Computed values

DFT-PBE predicts that the (11-20) surface of Si2GeSn in P3m1 (8.2 Å film, hydrogen-capped) has an IP of 4.77 eV.
vdW-DF-cx gives an ultrathin sheet of hexagonal boron nitride in P-6m2 (1 ML) an IP of 6.01 eV.
DFT-PBEsol predicts that the (110) surface of tetragonal barium tungstate in I4<sub>1</sub>/amd (t<sub>film</sub> = 8.5 Å) has an IP of 7.17 eV.
DFT-PBEsol gives the (11-20) surface of trigonal AsCdClMg in P3m1 (t<sub>film</sub> = 4.4 Å) an IP of 5.46 eV.
DFT-PBE predicts that a sheet of ZrSSe in C2/m (2 layers) has an IP of 5.83 eV.
HSE06@PBE predicts that the (11-20) surface of rhombohedral CaCdF<sub>4</sub> in R-3m (t<sub>film</sub> = 3.8 Å) has an IP of 9.15 eV.
PBE0@PBE gives an ultrathin sheet of orthorhombic germanium monosulfide (2 monolayers) an IP of 5.78 eV. As measured, GeS (orthorhombic layered, Pnma) has an ionisation energy of 5.74 eV (XPS).
HSEsol predicts that an ultrathin sheet of Ge<sub>2</sub>SSe has an IP of 4.64 eV.
DFT-PBE predicts that the (11-20) surface of trigonal AlGa<sub>2</sub>P<sub>3</sub> in P3m1 (t<sub>film</sub> = 3.9 Å) has an IP of 5.74 eV.
DFT-PBE predicts that the (11-20) surface of rhombohedral LaO<sub>2</sub>Rb in R-3m (t<sub>film</sub> = 5.6 Å) has an IP of 2.81 eV.
DFT-r2SCAN gives a neutral Se vacancy (site 2 of 3) in a sheet of As2Se3 (30-atom cell) an IP of 4.94 eV.
DFT-r2SCAN gives the (10-10) surface of wurtzite AlN in P63mc (13.5 Å film) an IP of 5.81 eV. Experiment gives AlN (P63mc) an ionisation energy of 9.5 eV (air-exposed epitaxial film, unchanged after sputter and anneal, synchrotron ARUPS).
DFT (LDA) predicts that a film with its surfaces parallel to the (010) planes of F<sub>2</sub>N<sub>2</sub>SiZr (around 7 Å in thickness, indices relative to the ordered structure's axes, outermost F exchanged for Br) has an IP of 5.81 eV.
RPBE gives the (001) surface of karrooite (MgTi2O5) in Cmcm (10.1 Å film) an IP of 5.70 eV.
HSEsol predicts that the (111) surface of K2PtCl6-type rubidium hexachlorotitanate (t<sub>film</sub> = 17.7 Å) has an IP of 7.70 eV.
DFT-PBEsol predicts that the (100) surface of CsTlP2S6 in Imm2 (10.6 Å film) has an IP of 5.73 eV.
DFT-HSE06 gives the (11-20) surface of rhombohedral Al<sub>2</sub>PSb in R3m (t<sub>film</sub> = 14.4 Å) an IP of 5.20 eV.
DFT-PBE gives a sheet of WS2 an IP of 5.70 eV.
DFT (LDA) predicts that the (10-10) surface of trigonal germanium disulfide in P3<sub>2</sub>21 (t<sub>film</sub> = 11.5 Å) has an IP of 6.31 eV.
DFT-PBE gives the (110) surface of cubic aluminum antimonide (t<sub>film</sub> = 4.4 Å) an IP of 5.13 eV. When it is measured, the ionisation energy is 5.22 eV (single crystal, (110) face, 2e+17 carriers per cm³, 300 K, p-type, photoemission threshold).
DFT (LDA) gives an ultrathin sheet of brucite H<sub>2</sub>MgO<sub>2</sub> in P-3m1 (3 monolayers) an IP of 4.57 eV.
DFT-PBEsol gives the (100) surface of orthorhombic GeSc<sub>2</sub>Se<sub>2</sub>Te<sub>2</sub> in Imm2 (t<sub>film</sub> = 5.6 Å) an IP of 4.72 eV.
rev-vdW-DF2 predicts that the (100) surface of MgScSe2I in I-4m2 (6.4 Å film) has an IP of 5.05 eV.
rev-vdW-DF2 predicts that a sheet of BAs in P63/mmc (3 layers) has an IP of 5.14 eV.